Calculated properties

compound & space group & case & method & remark & result & measured \\
\hline
alpha-TiPt & - & - & MACE-MPA-0 (machine-learned potential) & - & formation enthalpy -0.93 eV atom⁻¹ & - \\
rock-salt NaCl(001) slab & - & 5.6 Å thick film & PBE & - & E_vac − E_CBM 1.72 eV & NaCl (Fm-3m): electron affinity 0.8 eV (published photoelectric threshold minus luminescence-excitation gap) \\
RuRhAl₂ & P4/mmm, tetragonal & neutral Ru vacancy, 32-atom supercell & PBEsol & - & average outward displacement of the defect's nearest neighbors -0.008 angstrom; maximum change in position of a host atom 0.019 angstrom & - \\
MgSn₂Br₆(101̄0) slab & P3̄1m, trigonal & 6.1 Å thick film & vdW-DF-C09 & - & E_vac − E_CBM 3.57 eV & - \\
ordered AlP₀.₂As₀.₈(100) slab & I4̄, tetragonal & 17.8 Å thick film & PBE & - & calculated minimum direct band gap 0.670 eV & - \\
SrAl₂Si₂(112̄0) slab & P3̄m1, trigonal & 8.4 Å thick film & PBE & - & ionization energy 3.36 eV & - \\
ordered PbSe₀.₅Te₀.₅(112̄0) slab & R3̄m, rhombohedral & 4.5 Å thick film & PET-OMat-S (machine-learned potential) & - & γ_surf 0.17 J m⁻² & - \\
ordered Sc₀.₅Al₀.₅B₅N₆ & Imm2, orthorhombic & - & PBE+D3(BJ) & doubtful: the cell and its end members may not have kept one structure & ΔE_mix vs. P6̄2m AlB₅N₆ and P6̄2m ScB₅N₆ 16.56 meV/atom & - \\
CsLuS₂(112̄0) slab & R3̄m, rhombohedral & 6.0 Å thick film & PBEsol & - & ionization energy 3.53 eV & - \\
ZrTaN₂(101̄0) slab & P3̄m1, trigonal & 7.8 Å thick film & optB88-vdW & - & E_vac − EF 4.21 eV & - \\
WRuO₄(100) slab & P4̄2₁m, tetragonal & 9.5 Å thick film & PET-OMat-S (machine-learned potential) & - & γ_surf 1.50 J m⁻² & - \\
SnGe2Te3 & Cm & (010) surface, 6.5 Å film & r²SCAN & - & ionization energy 4.91 eV & - \\
orthorhombic RhGe(001) slab & - & 12.9 Å thick film & r²SCAN+SOC & - & E_vac − EF 4.67 eV & - \\
GeBiSbTe₄ & R3m, rhombohedral & two-dimensional (2D) nanosheet, 1-layer-thick film & rVV10 & doubtful & ionization energy 4.70 eV & - \\
TiP-type ZrAs & P6₃/mmc, hexagonal & neutral Zr vacancy, 32-atom supercell & PBE+rVV10L & - & density of electronic states g(E) within roughly 0.4 eV on either side of the Fermi level 0.409 states/eV per atom & - \\
GeSb₂Se₂Te₂ & R3m, rhombohedral & - & r²SCAN+rVV10 & - & formation enthalpy -0.15 eV atom⁻¹ & - \\
BaRh₂ & Fd3̄m, cubic & substitutional Sr impurity at the Ba site, 1 out of 8 & r²SCAN & - & energy of substitution -0.43 eV & - \\
InSbSe3 & - & neutral In vacancy in a sheet, 35-atom cell & PBEsol & doubtful & E_vac − EF 5.83 eV & - \\
ordered In₀.₅Al₀.₅N(110) slab & I4̄2d, tetragonal & 8.3 Å thick film & PW91 & - & calculated VBM–CBM gap 0.95 eV & In0.5Al0.5N (alloy, wurtzite, P63mc): optical gap 2.56 eV (film, sputtered on sapphire, degenerate n-type 10^20-10^21 cm-3, Burstein-Moss shifted) \\
GaAlNP & R3m, rhombohedral & substitutional Sn impurity at the Ga site, 1 out of 7 & PBE & - & energy of substitution 0.84 eV & - \\
HfZr2NbN4 & P-6m2 & - & PBE & - & density of electronic states g(E) within roughly 0.4 eV on either side of the Fermi level 0.319 states/eV per atom & - \\
trigonal GeSb₄Te₇ & - & substitutional Pb impurity at the Sb site (site 2 of 2), 1 out of 12 & revTPSS & doubtful: it includes the strain energy of another functional's geometry & energy of substitution -0.31 eV & - \\
α-Si3N4 & P31c & S substituting for N (site 1 of 4), 1 in 16 & vdW-DF-cx & doubtful: it includes the strain energy of another functional's geometry & energy of substitution 5.64 eV & - \\
CuCrBr₄ & P2/m, monoclinic & two-dimensional (2D) nanosheet, 2-layer slab & rVV10 & - & energy of cleavage 0.31 J m⁻² & - \\